Calculated properties

TaNbAs4 (Cm), +1.5% uniaxial strain along [001] | MACE-MPA-0 (machine-learned potential) | atomic volume 18 A^3/atom
Lu$_{2}$YLa$_{3}$Se$_{3}$S$_{3}$ (Cm, no. 8) | r²SCAN+SOC | atomic volume 24 A^3/atom
BiMgBaBr (R$\bar{3}$m, no. 166) | r²SCAN+SOC | atomic volume 36 A^3/atom
rhombohedral Zn2HfSnO6 (R3, rhombohedral) | r²SCAN+rVV10 | atomic volume 11 A^3/atom
CN6O (Pnma), at 8 GPa | rVV10 | atomic volume 10 A^3/atom; vs observed: CN6O (Pnma) at ambient pressure: volume = 13.58 Å³/atom (150 K, diffraction)
LiSrP (P-6m2) | PBEsol+D3 | atomic volume 21 A^3/atom
t-ZrO$_{2}$ | DFT (PBEsol) | atomic volume 11 A^3/atom; vs observed: volume = 11.16 Å³/atom (diffraction)
In4BiN3 (P-43m) | r2SCAN meta-GGA | atomic volume 20 A^3/atom
Au$_{2}$Cr (Fmmm, no. 69) | HSE06 hybrid DFT | atomic volume 17 A^3/atom
InLu$_{5}$ (P4/mmm, no. 123) | DFT (PBEsol) | atomic volume 26 A^3/atom
HfMgSe$_{3}$ (R$\bar{3}$, no. 148) | DFT (PBEsol) | atomic volume 23 A^3/atom
Se (P21) | DFT-LDA | atomic volume 24 A^3/atom; vs observed: Se (P21/c): volume = 30.28 Å³/atom (diffraction)